Crystal & Symmetry & System & Method & Result & experiment \\
\hline
monoclinic AgNiPdF₅ & Pm & - & r2SCAN+U & magnetic moment 0.00 μ_B/atom & - \\
triclinic NiCoF₆ & P1̄ & - & r2SCAN+U & max. atomic moment 3.05 μ_B; net magnetization 0.00 T; energy of the lowest non-ferromagnetic order relative to the ferromagnetic state -51 meV per magnetic atom & - \\
hexagonal TiNiGa & P6̄2m & - & r²SCAN & volumetric mass density 7.16 g/cc; signed distance to the hull of all other phases (positive above) -35 meV per atom; cohesive energy (E_coh) 4.64 eV per atom; total DOS at the Fermi energy 0.44 per eV per atom & - \\
Fe2Ni3Be & P4/mmm & - & r²SCAN & G-modulus 100 GPa; elastic modulus (E) 257 GPa & - \\
tetragonal LiBaInSb₂ & I4̄m2 & no spin & r²SCAN & average volume per atom 30.3 A^3/atom & - \\
Rb2Li14Pb3O14 & Immm & - & r²SCAN & formation energy from the elements -1.76 eV per atom & - \\
rhombohedral LiFe₃O₆ & R3 & - & PBE+U & magnetic moment 0.30 μ_B/atom & - \\
tetragonal MoCr₄GaSi₂ & I4/mcm & - & r²SCAN & max. atomic moment 2.80 μ_B; net magnetization 0.08 T; absolute DOS spin polarization at EF 6 %; energy of the lowest non-ferromagnetic order relative to the ferromagnetic state -247 meV per magnetic atom & - \\
Mg3B2 & P63/mmc & - & r²SCAN & magnetic moment 0.00 μ_B/atom & - \\
monoclinic Cu₂Ni₂PdF₁₀ & P2₁/c & - & r2SCAN+U & magnetic moment 0.00 μ_B/atom & - \\
monoclinic Si₂P₂S & Cc & - & HSEsol & average volume per atom 19.6 A^3/atom & - \\
triclinic Cs₂NaP₇ & P1 & - & r²SCAN & average volume per atom 30.8 A^3/atom & - \\
rhombohedral AuTaN₂ & R3̄m & - & HSE & theoretical electronic band gap 0.77 eV & - \\
monoclinic Pb₂NiTeO₆ & C2/m & - & r²SCAN & volumetric mass density 9.12 g/cc; signed distance to the hull of all other phases (positive above) 49 meV per atom; cohesive energy (E_coh) 4.16 eV per atom & - \\
TlCoCl3 & Pnma & - & HSE & max. atomic moment 2.73 μ_B; net magnetization 0.29 T & - \\
tetragonal LiBaMnAs₂ & I4̄m2 & - & r²SCAN & magnetovolume expansion 8.57 %; ΣM 2.20 % & - \\
trigonal aluminium orthophosphate (AlPO₄) & P3₁ & - & r²SCAN & formation energy from the elements -2.85 eV per atom & AlPO4 (P3221): formation enthalpy -1734 kJ/mol (298.15 K, HF solution calorimetry of Juza et al.) \\
tetragonal K₂TlInTe₄ & I4̄2m & - & r2SCAN+rVV10 & average volume per atom 34.1 A^3/atom & - \\
hexagonal rubidium trifluoromanganate (RbMnF₃) & P6₃/mmc & - & r2SCAN+U & max. atomic moment 4.25 μ_B; net magnetization 0.00 T; energy of the lowest non-ferromagnetic order relative to the ferromagnetic state -24.3 meV per magnetic atom & - \\
tetragonal La₂Pd₂O₅ & P4₂/m & - & GGA-PBE & theoretical electronic band gap 1.15 eV & - \\
Li2MoO4 & I-42d & - & HSE & theoretical direct gap Eg^dir 5.70 eV & - \\
cubic LiTiRhAs & F4̄3m & - & r²SCAN & max. atomic moment 0.76 μ_B; net magnetization 0.20 T; absolute DOS spin polarization at EF 87 %; energy of the lowest non-ferromagnetic order relative to the ferromagnetic state 24.8 meV per magnetic atom & - \\
Ag2SnAs2O6 & P-3m1 & - & r²SCAN & average volume per atom 13.9 A^3/atom & - \\
orthorhombic Ho₃Pd₄Si₄ & Immm & - & GGA-PBE & formation energy from the elements -0.95 eV per atom & - \\